[r²SCAN+rVV10, against HSE06's band edges] C₂S₂F₄ (#61), O substituting for F (O_F) (remark: relaxed again to a volume 10% smaller than its try's): classical capture barrier = 0.23 eV, acceptor PL peak energy = 0.85 eV
[r²SCAN+rVV10] Sr9Sn3O2 (P-3m1): V/N = 30.1 Å3/atom
[a Pourbaix diagram (r²SCAN, with tabulated energies of ions and oxides)] Ba3Nb16O23 (Cmmm), pH: 7: Pourbaix decomposition energy at pH 7 and 0 V = 0.47 eV per atom, fraction of non-O, non-H atoms dissolved or released as gas at pH 7 and 0 V = 16 %, volume of O-bearing solid corrosion products normalized to the volume of material consumed (pH 7, 0 V) = 1.2
[r²SCANh] Hg₂CdTe₃ (#9): calculated lowest direct bandgap = 0.49 eV, mass density = 7.07 g cm⁻³, signed distance to the hull of all other phases (positive above) = 4 meV atom⁻¹
[a search for surface states (r²SCAN+rVV10)] Ag2CdSiTe4 (I-42m): semilocal-DFT surface bandgap = 0.66 eV
[r²SCAN+rVV10] B1 lead sulphide, (100) facet: ionization potential (IP) = 4.40 eV; vs experimental value: PbS (Fm-3m): ionisation energy 5 eV (photoemission threshold)
[r²SCAN+rVV10] NaHSO4·H2O (Cc), (021) surface: surface formation energy = 0.38 J/m^2
[a search for surface states (r²SCAN+rVV10)] InSbTe (#62): calculated in-gap extent of unoccupied surface states below the bulk CBM = 0.00 eV, calculated energy by which filled surface states extend into the bandgap = 0.00 eV, calculated part of the energy gap Eg taken up by surface states = 0.00 eV